Calculated properties

crystal	space group	case	theory	remark	conduction band minimum below the vacuum level [eV]	measured
rhombohedral BiSbSeTe<sub>2</sub>	R3m, rhombohedral	2D form, 1 layer	PBE+D3(BJ)	doubtful	4.29	-
monoclinic SnGeSb<sub>4</sub>Se<sub>8</sub>	Cm, monoclinic	2D form, 1 layer	DFT-LDA	doubtful	4.98	-
NaCl-type CaSe (110)	-	4.2 Å film	DFT (PBEsol)	-	2.34	CaSe (Fm-3m): electron affinity 2.32 eV (temperature dependence of conductivity and thermionic emission)
Ga2SeS	P63mc	sheet, 2 layers	PBE+D3(BJ)	doubtful	4.28	-
trigonal Ga<sub>2</sub>AlN<sub>3</sub> (11-20)	P3m1, trigonal	8.0 Å film	RPBE	-	3.78	-
AgCuBr2	P3m1	(11-20) surface, 8.3 Å film	DFT-LDA	-	4.30	-
WZ AlAs (10-10)	-	10.3 Å film	DFT-LDA	doubtful: the k-points may have missed a band edge, or a crossing of bands	4.05	AlAs (F-43m): electron affinity 3.5 eV (300 K)
monoclinic Hf<sub>2</sub>SnS<sub>6</sub>	C2/m, monoclinic	2D form, 2 layers	rSCAN	-	5.60	-
SrPbBr2I2	C2/m	sheet, 1 layer	HSE06@PBE	-	3.57	-
ScAlPAs	Pmn21	(100) surface, 6.1 Å film	DFT (PBE)	-	3.85	-
InAlN2	Pmc21	(010) surface, 5.8 Å film	HSE06@PBE	-	3.79	-
chalcopyrite ZnSiAs<sub>2</sub> (110)	I-42d, tetragonal	4.0 Å film	DFT (PBE)	-	4.20	-
cristobalite-like GeSe<sub>2</sub> (110)	I-42d, tetragonal	8.2 Å film	optB86b-vdW	-	4.66	-
SrBiS<sub>2</sub>F	-	2D form	WC	-	4.40	-
diamond-cubic Ge (001)	Fd-3m, cubic	13.0 Å film, hydrogen-capped	HSE03	-	3.67	-
rhombohedral ScInO<sub>3</sub> (0001)	R-3, rhombohedral	14.5 Å film	DFT (PBE)	-	3.28	-